compound	space group	case	functional	volume per atom [Å³/atom]	observed
Ag2HgHfSTe3	Cm	-	r2SCANh	31.2	-
BaCa3O4	Pm-3m	-	PBEsol	15.9	-
ZnTlAs3O6	R3	-	HSE03	18.5	-
PtSe2	Fd-3m	-	AM05	23.5	PtSe2 (P-3m1): volume 20.18 Å³/atom (diffraction)
La3MnSb	P4mm	-	SCAN	28.2	-
MgZn4	I4/m	-	BLYP	17.7	-
Cd5SSe4	I-4	-	PET-OMat-S (machine-learned potential)	29.1	-
InAlS3	R3m	+0.75% biaxial strain parallel to (0001)	LDA	21.2	-
Ca2CdO3	Immm	-	PBEsol	13.3	-
ScLiS2	P3m1	-	PET-MAD-S 1.6 (machine-learned potential)	19.6	-
LaAu2AgGa2	P-3m1	-	MACE-MPA-0 (machine-learned potential)	20.9	-
bromellite (BeO)	-	-0.75% biaxial strain parallel to (11-20)	PBEsol	6.8	unstrained BeO (P63mc): volume 6.90 Å³/atom (diffraction)